First-principles data

Crystal  Space group  lab value  Method  Result
Ag1 F5 Mg2  Cmcm, orthorhombic  -  DFT-r2SCAN  net magnetic moment μ 0.00 Bohr magnetons per atom
LuRhO3 perovskite  -  -  r2SCAN, averaged at 300 K, over all directions  direction-averaged hole mass 3.18 m_0
cubic strontium titanate  Pm-3m, cubic  shear modulus = 116.78 GPa (perovskite, cubic, 298 K, Hill average of single-crystal constants, ultrasonic pulse), Young's modulus = 285 GPa  r2SCAN+U  rigidity modulus 122 GPa; Young's modulus of elasticity 301 GPa
Bi1 Hf1  Cmcm, orthorhombic  -  rev-vdW-DF2  volumetric mass density 13.16 g cm⁻³; E_compound − E_competing phases -3 meV/atom; density of states at the Fermi level 0.52 per eV per atom
chalcopyrite CuInS2  I-42d  density = 4.75 g/cm³ (chalcopyrite)  r2SCAN+rVV10  volumetric mass density 4.81 g cm⁻³; E_compound − E_competing phases -33 meV/atom; E_coh 3.87 eV/atom
Cs1 F6 La1 Pb1  P3, trigonal  -  DFT-r2SCAN  V/N 17.1 A^3/atom
La1 O6 Rh1 Te1  P312, trigonal  -  r2SCAN+rVV10  volumetric mass density 6.33 g cm⁻³; E_compound − E_competing phases -40 meV/atom; E_coh 5.24 eV/atom
ZnAlAsS  R3m  -  full matrix elements in PBEsol, on HSE06's bands  μ_n computed using full matrix elements 590 cm² V⁻¹ s⁻¹
Ga9 Ir3 Sr2  C2/c, monoclinic  -  DFT-r2SCAN  volumetric mass density 9.32 g cm⁻³; E_compound − E_competing phases -28 meV/atom; E_coh 4.19 eV/atom; density of states at the Fermi level 0.34 per eV per atom
Nd2CoOs3  R-3m  -  DFT-r2SCAN  volumetric mass density 13.91 g cm⁻³; E_compound − E_competing phases 2 meV/atom; density of states at the Fermi level 0.73 per eV per atom
MgBeGe2As4  I-4  -  DFT-HSE06  V/N 22.2 A^3/atom
MgGeAs2  I-42d  -  HSE06+D3  net magnetic moment μ 0.00 Bohr magnetons per atom